Formula	Space group	System	experiment	Functional	Remark	Result
C8H20AsLiO4	C2/c, #15	under 3 GPa pressure	-	LDA+SOC	-	magnetic moment 0.06 μ_B/atom
CsNaTeSe	P3m1	-	-	MS1	-	electron band mass 0.42 m₀
CaY2ZrO6 (calcium yttrium zirconium oxide)	R3, #146	+2.25% [0001]/[11-20] shear strain	-	HSE06+BSE	-	lowest direct exciton binding energy 1.069 eV; optical gap (lowest bright exciton) 5.473 eV; index of refraction at 589 nm (excitons included) 2.060
In5P2Sb3	Immm, #71	+3.38% [100]/[001] shear strain	-	r2SCAN meta-GGA	-	average nearest-neighbor distance ⟨dNN⟩ 2.816 Å; min. P–1NN distance 2.659 Å; maximum distance from P to its first-shell neighbors 2.927 Å
Cd2Hg2SSe3	Pm, #6	-	-	r²SCAN+rVV10	-	calculated minimum direct energy gap 0.159 eV
ZrTe3	P4/mmm	-	ZrTe3 (P21/m): volume = 28.95 Å³/atom (293 K, diffraction)	revTPSS	-	mean atomic volume 28.1 A^3/atom
Al2AsIn3Sb4	Imm2, #44	-	-	SevenNet-0 (machine-learned potential)	without LO-TO splitting	maximum zone-center phonon frequency (no LO-TO splitting) 297 cm^-1
Ga2OS5Si2	Cm, #8	-	-	GGA-PBEsol	-	calculated minimum direct energy gap 1.245 eV